Computed values

[PBEsol+D3(BJ)] trigonal Ag2CuBi [P3m1], at 2.5 GPa (remark: doubtful: the k-mesh, or the interpolation on it, may be too coarse): density of states within about 0.2 eV of the Fermi energy = 0.344 states/eV per atom, mean Fermi velocity ⟨v_F⟩ = 8.640 10⁵ m/s
[rev-vdW-DF2] cubic germanium(II) telluride [F-43m]: ΔE relative to the B1 phase = 292.5 meV per atom
[PBE+D3(BJ)] hafnium(IV) telluride, nanosheet: WF = 4.75 eV
[HSE06] trigonal Zn2PCl [P3m1], +1.5% biaxial strain in the (0001) plane, other dimensions held: calculated direct gap E_g,dir = 0.498 eV
[MACE-MPA-0 (machine-learned potential)] orthorhombic Mg6SeTe5 [Cmmm], +2.4% biaxial strain in the (001) plane, other dimensions held (remark: without LO-TO splitting): maximum zone-center phonon frequency (no LO-TO splitting) = 169 cm⁻¹
[PBE] tetragonal TiTaNbCo9 [P4mm], -1.6% biaxial strain in the (100) plane: density of states within about 0.4 eV of the Fermi energy = 1.170 states/eV per atom, strain-induced change in total energy = 7.442 meV per atom, mean in-plane stress σ_∥ (positive = tensile) = -6.131 GPa
[PBEsol] tetragonal ordered HgTe0.6S0.4 [I4/mmm]: ρ = 9.708 g cm⁻³, avg. NN distance r_NN = 2.800 Å, unit-cell parameter a = 4.128 Å, unit-cell parameter c = 29.11 Å, avg. 1NN shell distance (Hg site) = 2.878 Å
[PBEsol] TiVO4 [P21/c]: ΔH_f = -2.78 eV per atom
[WC] B1 magnesium monosulfide, +2% biaxial strain in the (001) plane: hole effective mass m_h* harmonically averaged over directions = 0.480 m₀
[SevenNet-0 (machine-learned potential)] tetragonal Mn6AuZnN2 [P4/mmm]: elastic tensor component C44 = 27.90 GPa
[PBEsol] hexagonal chromium disilicide [P6422] (remark: without LO-TO splitting): maximum zone-center phonon frequency (no LO-TO splitting) = 483 cm⁻¹; vs lab value: highest zone-centre phonon = 456 cm⁻¹ (single crystal, 295 K, circularly polarised Raman)
[SevenNet-l3i5+D3(BJ) (machine-learned potential)] rhombohedral ordered InP0.8As0.2 [R3m] (remark: without LO-TO splitting): maximum zone-center phonon frequency (no LO-TO splitting) = 345 cm⁻¹
[HSE06@PBE] rhombohedral ordered Ga0.5Al1.5O3 [R-3], -2% biaxial strain in the (0001) plane: calculated band-gap energy = 6.82 eV; vs lab value: Ga0.5Al1.5O3 (alloy, R-3c): band gap = 7.88 eV (film, XPS energy-loss onset)
[PBE] tetragonal TiFeCoPt [P4mm], +2% uniaxial strain along [110]: mean transverse normal strain = -0.453 %
[PBE+D3(BJ)] Pt2SSe3 [Cm], -0.8% biaxial strain in the (100) plane: strain-induced change in total energy = 1.631 meV per atom, mean in-plane stress σ_∥ (positive = tensile) = -1.615 GPa
[PBE] CaPb3I8, sheet: ionization potential = 6.48 eV
[r2SCAN] tetragonal ordered Zr0.5Ti0.5O2 [P-4m2], at 20 GPa (remark: doubtful): effective mass of electrons = 1.04 m₀
[HSE06@PBE] tetragonal BiNO4 [I41/amd]: calculated direct gap E_g,dir = 4.310 eV
[PBE] orthorhombic ordered Hf0.5Ti0.5VSe4 [Cmm2]: volume per atom = 22.9 Å^3/atom
[PBE] rhombohedral Zr2Ti4NbN7 [R-3m], at 6 GPa: density of states within about 0.4 eV of the Fermi energy = 0.399 states/eV per atom
[r2SCAN] cubic YCd [Pm-3m], on the lattice of YZn: mean Fermi velocity ⟨v_F⟩ = 3.671 10⁵ m/s
[PBE] trigonal MgHg3Zn2S6 [P3m1]: ρ = 5.483 g cm⁻³, avg. NN distance r_NN = 2.453 Å, unit-cell parameter a = 4.064 Å, unit-cell parameter c = 20.10 Å, mean bond length between the Mg site and its 4 nearest neighbours = 2.468 Å
[revPBE+D3] cubic red copper oxide [Pn-3m], +1.2% biaxial strain in the (111) plane (remark: without LO-TO splitting): maximum zone-center phonon frequency (no LO-TO splitting) = 627 cm⁻¹; vs lab value: unstrained Cu2O (cuprite, Pn-3m): highest zone-centre phonon = 605 cm⁻¹ (single crystal, infrared reflectance with Kramers-Kronig transformation)
[r2SCAN] orthorhombic Ni4As3Bi [Pmm2] (remark: doubtful: it includes the strain energy of another functional's geometry): ΔH_f = -0.18 eV per atom